DFT results

formula, space group, system, functional, remark, volume [Å³/atom], measured
L12 Cu3Pd, #221, -1% uniaxial strain parallel to [001], EAM (force field), -, 12.7, unstrained Cu3Pd (Pm-3m): volume 12.56 Å³/atom (diffraction)
orthorhombic PbH3Br, #36, under 5 GPa, rVV10, -, 15.6, -
rhombohedral Al4In3P4As3, #160, under 4.5 GPa, DFT-PBEsol, -, 22.3, -
trigonal TiTa2Si2C5, #156, under 10 GPa, OFR2, -, 11.8, -
KZn2I5, C2, -, DFT-PBEsol, -, 39.4, -
triclinic Cu2HPSe4, #1, -, DFT-HSE06, -, 20.1, -
triclinic Bi4Rh3CoP4, #1, -, CHGNet 0.3.0 (machine-learned potential), -, 19.9, -
tetragonal Cu4Si, #87, -0.5% uniaxial strain parallel to [110], DFT-HSE06, -, 12.0, -
tetragonal InFe6Sb, #123, -, HSE12, doubtful, 14.9, -
orthorhombic AuBa, #62, +0.75% uniaxial strain parallel to [010], DFT (LDA), -, 30.8, unstrained AuBa (Pnma): volume 32.83 Å³/atom (diffraction)
hexagonal YHCl2, #194, +0.5% uniaxial strain parallel to [1-100], rVV10, -, 19.7, -
Zn2V3MnO8, R-3m, +0.75% biaxial strain in the (0001) plane, DFT-PBEsol, -, 10.5, -
Ca2Y3TiO8, Cm, -, DFT-r2SCAN, -, 13.2, -
monoclinic Cu2PdCo2, #12, parallel spins, AM05, -, 11.6, -
Hf2CoSi2, C2/m, +3% biaxial strain in the (001) plane, DFT-PBEsol, -, 15.8, -
rhombohedral CdNa4As2, #166, (0001) plane strained biaxially by +2.4%, DFT-HSE06, -, 29.9, -